DFT-r2SCAN predicts that InMg2Ba in Cmcm, orthorhombic has a cell volume per atom of 32.2 Å³ per atom.
DFT-r2SCAN gives Ga3Au4Ba2Si in P-4m2, tetragonal a cell volume per atom of 22.5 Å³ per atom.
DFT-r2SCAN predicts that AgHfSi2O7 in C2 has a cell volume per atom of 12.2 Å³ per atom.
DFT-r2SCAN gives Cu4Mg2Ca in I4/mmm, tetragonal a cell volume per atom of 16.8 Å³ per atom.
DFT-r2SCAN predicts that CsNiS3C3N3 in P2_1/c, monoclinic has a cell volume per atom of 21.2 Å³ per atom. When CsNiS3C3N3 (P21/c) is measured, the volume is 20.97 Å³/atom (293 K, diffraction).
DFT-r2SCAN gives La4NiSn8 in Pmm2 a cell volume per atom of 28.2 Å³ per atom.
DFT-r2SCAN gives ZrV6Sn6 in P6/mmm a cell volume per atom of 18.3 Å³ per atom.
DFT-r2SCAN gives Na2PuZr2S6 in C2/m a cell volume per atom of 23.2 Å³ per atom.
DFT-r2SCAN predicts that Ga3Ni2La in Cmcm, orthorhombic has a cell volume per atom of 16.6 Å³ per atom.
DFT-r2SCAN gives Zn2Mg5 in C2/c, monoclinic a cell volume per atom of 20.2 Å³ per atom.
DFT-r2SCAN predicts that U3MnLi4Se8 in R-3m, rhombohedral has a cell volume per atom of 23.3 Å³ per atom.
DFT-r2SCAN gives PuSrBaO6 in P312, trigonal a cell volume per atom of 18.4 Å³ per atom.
DFT-r2SCAN gives PuPaMg2O8 in Cmmm, orthorhombic a cell volume per atom of 12.6 Å³ per atom.
DFT-r2SCAN gives Ti2CAs in P6_3/mmc, hexagonal a cell volume per atom of 13.3 Å³ per atom.
DFT-r2SCAN gives Al4AuIrY2 in Amm2, orthorhombic a cell volume per atom of 19.2 Å³ per atom.
r²SCAN+rVV10 predicts that YZrTe3 in P21/m has a cell volume per atom of 29.6 Å³ per atom.
DFT-r2SCAN predicts that InAuPtSr in R3m, rhombohedral has a cell volume per atom of 24.6 Å³ per atom.
DFT-r2SCAN predicts that Zn2AgTa in P4/mmm, tetragonal has a cell volume per atom of 15.6 Å³ per atom.
DFT-r2SCAN gives Ti3AgN in Cmcm a cell volume per atom of 14.2 Å³ per atom.
DFT-r2SCAN predicts that V3Te2Se2 in C2/m, monoclinic has a cell volume per atom of 22.1 Å³ per atom.
r²SCAN+U+rVV10 gives C4H16Cl2CuN4O8 in P-1 a cell volume per atom of 8.8 Å³ per atom. When it is measured, the volume is 9.48 Å³/atom (293 K, diffraction).
r²SCAN+rVV10 gives C13H11Cl2NO2S in P-1, triclinic a cell volume per atom of 10.6 Å³ per atom.
DFT-r2SCAN gives GaZn3Au4Ba2 in P-4m2, tetragonal a cell volume per atom of 22.7 Å³ per atom.
DFT-r2SCAN predicts that SnBiF7 in P2_1/c, monoclinic has a cell volume per atom of 15.5 Å³ per atom.
r²SCAN+rVV10 predicts that Sn2MnLi4Se7 in Cc, monoclinic has a cell volume per atom of 25.1 Å³ per atom.
r²SCAN+rVV10 predicts that InCuBa4S6 in P2_1/c, monoclinic has a cell volume per atom of 27.4 Å³ per atom.
DFT-r2SCAN predicts that MgPdIn2 in Cmcm has a cell volume per atom of 20.3 Å³ per atom.
DFT-r2SCAN gives RaMg2RuH8 in P42/mmc a cell volume per atom of 11.4 Å³ per atom.
DFT-r2SCAN predicts that RaLaMgRuO6 in I-4 has a cell volume per atom of 13.0 Å³ per atom.
DFT-r2SCAN gives Al3Cu2NiZr3 in P-62m, hexagonal a cell volume per atom of 16.3 Å³ per atom.
DFT-r2SCAN predicts that Cu2Pt2La3Si4 in Immm, orthorhombic has a cell volume per atom of 19.9 Å³ per atom.
r²SCAN+rVV10 predicts that CuAgNa2Cl4 in Pmn2_1, orthorhombic has a cell volume per atom of 21.4 Å³ per atom.